First-principles data

DFT (r2SCAN) predicts that perovskite KZnF3 (Pm-3m) has a cohesive energy per atom of 3.83 eV/atom.
r²SCAN+rVV10 gives 1T-VSe2 (P-3m1) a unit-cell parameter a of 3.407 Å and a lattice parameter c of 6.127 Å. Experimentally, it has a = 3.359, c = 6.108 Å (octahedral coordination).
SCAN predicts that tetragonal CeC2 (I4/mmm) has a unit-cell parameter a of 3.787 Å and a lattice parameter c of 6.352 Å. In the lab, it shows a = 3.88, c = 6.46 Å (CaC2 type).
DFT (PBEsol) gives AlTa2C MAX phase (remark: the same as without the splitting, since it is a metal in PBEsol) a highest vibrational frequency at Γ including longitudinal-transverse optical splitting of 682 cm⁻¹.
vdW-DF3-opt2 gives cubic GaSb a cell volume per atom of 29.3 Å^3/atom.
optB88-vdW gives Ni3S4 (Fd-3m) a cell volume per atom of 15.2 Å^3/atom. In experiments on Ni3S4 (Fd-3m), the volume is 16.05 Å³/atom (diffraction).
rev-vdW-DF2 gives chalcopyrite AlCuTe2 a cell volume per atom of 27.7 Å^3/atom.
revTPSS predicts that perovskite NiKF3 (Pm-3m) has a compression modulus of 82 GPa. As measured, it has a bulk modulus of 85.1 GPa (adiabatic).
RPBE gives NaCl-type TmAs a formation enthalpy of -1.45 eV/atom. In experiments on it, the formation enthalpy is -72.8 kcal/mol (NaCl structure).
PBE0 gives triclinic TlSbS2 a calculated smallest direct gap of 2.86 eV. As measured, it has a smallest direct gap of 1.69 eV (300 K, reflectivity).
r²SCAN+D4 gives orthorhombic SnCd2O4 a formation enthalpy of -1.60 eV/atom.
SCAN predicts that trigonal Bi2Cs3Br9 has a cell volume per atom of 39.0 Å^3/atom. Experimentally, it has a volume of 38.79 Å³/atom (diffraction).